Q: What does GGA-PBEsol give for a (010)-oriented surface of ThBa2Li2S5 (space group C2/m) (8.4-Å-thick slab)?
A: The surface energy γ is 0.77 J m⁻².

Q: What does r2SCAN+D3(BJ) give for a neutral S antisite on the Cl site (S_Cl) in AlSCl (space group P2_1/m) (48-atom cell, μi = μi(pure element))?
A: The ΔEf is 2.79 eV.

Task: estimate the mBEEF result for a neutral missing Li atom (V_Li) (6-fold site) in MnLi2TeO6 (space group C2) (30-atom cell, μi = μi(pure element)) (remark: doubtful: it includes the strain energy of another functional's geometry).
Answer: ΔEf 4.41 eV

Task: estimate the GGA-PBEsol result for the neutral As self-interstitial (As_i) in Ga3In4PAs6 (space group P1) (28-atom host supercell) (remark: doubtful).
Answer: net spin magnetization integrated over the cell 0.220 μB and highest spin moment of any atom 0.049 μB

Q: What does GGA-PBEsol give for In incorporated on the Cu sublattice (In_Cu) in Cu3AsS4 (space group P-43m) (1/12 substitution)?
A: The DOS near EF (about ±0.4 eV) is 0.358 states/eV per atom.

Q: What does GGA-PBEsol give for NiPt4RuGe4 (space group Amm2)?
A: The DOS near EF (about ±0.4 eV) is 0.477 states/eV per atom.

In the lab, PtS2 (P-3m1) shows a volume of 18.26 Å³/atom (diffraction).
Q: What does r2SCAN+rVV10 give for platinum(IV) sulfide (space group Pbca)?
A: The atomic volume is 20.0 Å³/atom.

Q: What does HSE give for MgZn2HgSTe3 (space group Pm)?
A: The calculated band-gap energy is 1.13 eV.

Task: estimate the WC result for Nb2HfSi2 (space group P4/mbm).
Answer: DOS near EF (about ±0.2 eV) 0.228 states/eV per atom

Q: What does r²SCAN give for Sc3Pt4In (space group R-3m)?
A: The atomic volume is 17.7 Å³/atom.

Task: estimate the r²SCAN result for a neutral missing Ta atom (V_Ta) (next to 6 Mo, 2 Nb and 6 Ta) in Mo3NbTa4 (space group Pmmm) (32-atom host supercell).
Answer: mean outward NN displacement Δr around the defect -0.039 Å and maximum atomic displacement in the host lattice 0.180 Å

Task: estimate the rVV10 result for I incorporated on the S sublattice (I_S) (site 6 of 7) in WTa3S7Se (space group Cm) (1/21 substitution).
Answer: DOS near EF (about ±0.4 eV) 0.512 states/eV per atom